Computed values

Compound, Symmetry, System, observed, Theory, Remark, Result
rhombohedral LiAgCl2, No. 166, uniaxial strain ∥ [0001]: +1%, -, GW (G₀W₀@PBE), -, calculated minimum direct band gap 4.876 eV
monoclinic Al6Se7, No. 11, +2% biaxial strain parallel to (100), -, DFT-PBE, -, mean atomic volume 22.3 Å^3/atom
cubic dimagnesium stannide, -, under an applied pressure of 0.5 GPa, -, MACE-MPA-0 (machine-learned potential), -, softest optical mode frequency at q = 0 (negative if unstable) 193.8 cm-1
trigonal Ta5VC6, No. 164, -, -, DFT-PBE, doubtful: it includes the strain energy of another functional's geometry, heat of formation -0.65 eV/atom
rhombohedral SnMn2CoO6, No. 146, -, -, BLYP, -, net magnetization 0.90 μ_B/atom
orthorhombic TlCsBrF2, No. 44, -, -, HSE06@PBE, -, calculated band gap 3.34 eV
monoclinic Sn5ZnO6, No. 8, under an applied pressure of 10 GPa, -, PBE+D3(BJ), -, mean atomic volume 14.4 Å^3/atom
monoclinic ordered Hg2Sn0.5Ge0.5Se4, No. 5, uniaxial strain ∥ [010]: +1.2%, -, DFT-PBE, -, energy difference ΔE with respect to the unstrained lattice 0.303 meV/atom; stress along the uniaxial loading direction (positive for tension) 0.278 GPa
rhombohedral AlCrC, No. 166, -, -, revTPSS, doubtful: it includes the strain energy of another functional's geometry, heat of formation 0.48 eV/atom
Re3Ga, Cmcm, -, -, DFT-PBEsol, -, mean atomic volume 14.7 Å^3/atom
Si5Ge3Sn2, R3m, +1.5% biaxial strain in the (0001) plane, -, r2SCAN+rVV10, -, electronic DOS in a window of about ±0.2 eV centered on the Fermi energy 0.032 states/eV per atom
tetragonal Ti2PbBaO6, No. 99, -, -, DFT-PBE, without LO-TO splitting, ω_max(Γ) 737 cm-1
monoclinic lithium metazirconate, -, -1.5% biaxial strain parallel to (001), "unstrained Li2ZrO3 (C2/c): smallest direct gap 5.5 eV (powder, UV-vis diffuse reflectance)", DFT-PBE, -, calculated minimum direct band gap 3.907 eV
monoclinic Cr2SeO5, No. 12, -, -, DFT-r2SCAN, -, "calculated gap between occupied and unoccupied bands at the sampled k-points (may overestimate the band gap, reported as 0 below 0.1 eV) 0.10 eV"
rutile (titania), -, "+1% (001) biaxial strain, out-of-plane dimension fixed", "unstrained TiO2 (rutile, P42/mnm): highest zone-centre phonon 826 cm⁻¹ (Raman)", DFT-PBEsol, without LO-TO splitting, ω_max(Γ) 769 cm-1
zirconium(IV) sulfide, -, "2D slab, uniaxial ε = +1.5% along the shortest lattice translation", -, DFT-PBE, -, average nearest-neighbor distance 2.570 Å; height difference Δz between the highest and lowest atoms 2.878 Å; shortest Zr nearest-neighbour distance 2.570 Å; distance from Zr to its farthest first-shell neighbor 2.583 Å; in-plane strain perpendicular to the loading direction -0.295 %
monoclinic LuYLa2O6, No. 6, uniaxial strain ∥ [100]: -3%, -, MACE-MPA-0 (machine-learned potential), -, energy difference ΔE with respect to the unstrained lattice 4.003 meV/atom; stress along the uniaxial loading direction (positive for tension) -2.823 GPa
trigonal In2ScYO6, No. 164, -, -, DFT-PBE, -, heat of formation -2.48 eV/atom
trigonal GeSi2, No. 156, uniaxial strain ∥ [0001]: -2%, -, PET-OMat-S (machine-learned potential), without LO-TO splitting, ω_max(Γ) 486 cm-1
monoclinic zirconium oxide, -, under an applied pressure of 8 GPa, "ZrO2 (monoclinic, P21/c) at ambient pressure: smallest direct gap 5.3 eV (electron energy loss spectroscopy)", HSE06@PBE, -, calculated minimum direct band gap 6.104 eV
MgCdHgO3, Cmc21, -, -, DFT-PBEsol, -, density 7.069 g/cm3; average nearest-neighbor distance 2.057 Å; a-axis length 3.472 Å; b 18.43 Å; cell parameter along the c axis 5.659 Å; ⟨d⟩ from the Hg site to its 4 NNs 2.268 Å
trigonal AlGa2SbAs2, No. 156, -, -, PET-OMat-S (machine-learned potential), -, heat of formation -0.28 eV/atom
trigonal ordered InTe0.5Se0.25S0.25, No. 156, +1.5% biaxial strain parallel to (0001), -, HSE06@PBE, -, calculated minimum direct band gap 0.291 eV
monoclinic ordered Sn0.5Ge0.5Si2N4, No. 6, -, -, GFN1-xTB (tight binding), -, calculated minimum direct band gap 1.947 eV